crystal  space group  measured  method  calculated electronic band gap [eV]
Cs₂O₄Os  I4̄2d  -  HSE06  2.21
IrMg  Pm3̄m  -  r2SCAN  0.00
germanium diselenide  Pna2₁  GeSe2 (amorphous): optical gap 2.1 eV (298 K)  r²SCAN+D4  1.78
Ca₂F₆Ra  Immm  -  HSE06  8.22
Cs₂O₂Sn  P2₁2₁2₁  -  HSE06  2.87
AlCdInTe₄  I4̄  -  DD-RSH-CAM with spin-orbit coupling  1.63
CuGaK₂P₂  Pmmn  -  HSE06  0.73
vacancy-ordered double perovskite rubidium hexachlorotellurate  -  optical gap 2.38 eV (300 K, diffuse reflectance)  HSE06  3.15